Q: What does r²SCAN give for CGe5Si6 in P31m?
A: The Voigt–Reuss–Hill shear modulus is 73.91 GPa, the Young's modulus E in the Hill approximation is 177.0 GPa, the ΔE_mix vs. P63mc SiC and P63mc SiGe is 120.8 meV per atom, the Poisson's ratio ν_H in the Hill approximation is 0.197, the empirically predicted hardness H_V is 11.16 GPa and the polycrystalline P-wave velocity is 7.029 km/s.

Q: What does GGA-PBEsol give for Te_S (next to 3 Hf and 3 Sc) in C2HfS2Sc3 in P3m1 (1 of 8 replaced)?
A: The substitution energy is 2.75 eV.

Task: estimate the GGA-PBEsol result for the GeSiTi (001) surface in P2/c (slab thickness = 8.4 Å).
Answer: γ_surf 1.98 J m-2

Task: estimate the r2SCAN+SOC result for As substituting for P in Ti4P3 in I-43d (1 in 12).
Answer: DOS near E_F (about ±0.4 eV) 0.670 states/eV per atom

Q: What does vdW-DF3-opt1 give for In_Si (site 2 of 2) in C5Si2TiW2 in R3m (1 of 8 replaced) (remark: doubtful: it includes the strain energy of another functional's geometry)?
A: The substitution energy is 2.25 eV.

Task: estimate the GGA-PBEsol result for ilmenite-type cobalt titanate.
Answer: atomic volume 9.9 Å³ per atom
In the lab, it shows a volume of 10.31 Å³/atom (diffraction).

Q: What does HISS give for the Al6Co5Fe (010) surface in Cmmm (slab thickness = 6.0 Å) (remark: doubtful)?
A: The work function Φ is 4.69 eV.

Q: What does HSE give for Mo3S2Se2Te2 in Cm (remark: doubtful: it includes the strain energy of another functional's geometry)?
A: The ΔE_mix vs. Cm Mo3S4Te2 and Cm Mo3Se4Te2 is 8.105 meV per atom.